First-principles data

Task: estimate the rev-vdW-DF2 result for hexagonal PbTaS$_2$ [P$\bar{6}$m2].
Answer: atomic volume 22 Å³ per atom

Task: estimate the r2SCAN meta-GGA result for rhombohedral NaTlSe$_2$ [R$\bar{3}$m].
Answer: atomic volume 25 Å³ per atom

Task: estimate the r2SCAN meta-GGA result for Ca4SiO6 [R-3c].
Answer: atomic volume 12 Å³ per atom

Task: estimate the r²SCAN+rVV10 result for Ca3Ru(CN)4 [R3m].
Answer: atomic volume 16 Å³ per atom

Q: What does r²SCAN+rVV10 give for rhombohedral copper chromium disulfide (CuCrS$_2$) [R3m]?
A: The atomic volume is 16 Å³ per atom.
When it is measured, the volume is 16.35 Å³/atom (diffraction).

Q: What does r2SCAN meta-GGA give for orthorhombic sodium yttrium carbonate (NaY(CO$_3$)$_2$) [Pmc2$_1$]?
A: The atomic volume is 11 Å³ per atom.

Q: What does r²SCAN+rVV10 give for KSc2Cu3P4 [P3m1]?
A: The atomic volume is 18 Å³ per atom.

Task: estimate the r²SCAN+rVV10 result for rhombohedral Na$_3$AgSn [R3m].
Answer: atomic volume 24 Å³ per atom